Lattice constant a, by material and method

Rb3Sb2Br9 (P-3m1): measured: 7.939 Å (diffraction) | calculated: r2SCAN meta-GGA 7.869 Å; DFT-LDA 7.535 Å; HSE06 hybrid DFT 7.979 Å
B2 CaCd (Pm-3m): measured: 3.83 Å (bcc) | calculated: GGA-PBEsol 3.77 Å; GGA-PBE 3.844 Å; r2SCAN meta-GGA 3.816 Å
Sr6Ga5N (R-3c): measured: 7.58 Å (trigonal) | calculated: r2SCAN meta-GGA 7.547 Å
defect chalcopyrite HgGa2S4: measured: 5.507 Å (tetragonal); 5.49 Å; 5.5 Å | calculated: HSE06 hybrid DFT 5.597 Å; DFT-LDA 5.429 Å; GGA-PBE 5.645 Å
GdZnPO (R-3m): measured: 3.918 Å (single crystal, 300 K, single-crystal X-ray diffraction) | calculated: GGA-PBEsol 3.881 Å
Ba2NH (R-3m): measured: 4.026 Å (293 K, diffraction) | calculated: GGA-PBEsol 3.967 Å
Hf5Si4 (P41212): measured: 7.04 Å (Zr5Si4 type); 7.039 Å (Zr5Si4 type) | calculated: r2SCAN meta-GGA 7.038 Å
EuFe4Sb12 (Im-3): measured: 9.17 Å (polycrystal, powder X-ray diffraction) | calculated: PBE+U 9.209 Å
CsO3Cl (R3m): measured: 6.424 Å | calculated: GGA-PBEsol 6.344 Å; GGA-PBE 6.482 Å; r2SCAN meta-GGA 6.416 Å
CeCuCd (P-62m): measured: 7.596 Å | calculated: GGA-PBEsol 7.081 Å
sulvanite-type Cu3VTe4: measured: 5.859 Å (powder) | calculated: r2SCAN meta-GGA 5.906 Å; GGA-PBEsol 5.801 Å
chalcopyrite ZnSiAs2 (I-42d): measured: 5.61 Å (chalcopyrite, 298 K); 5.606 Å (experimental value quoted from earlier work); 5.612 Å (chalcopyrite, single crystal, 300 K, X-ray Bond method) | calculated: GGA-PBEsol 5.594 Å; DFT-LDA 5.531 Å; r2SCAN meta-GGA 5.606 Å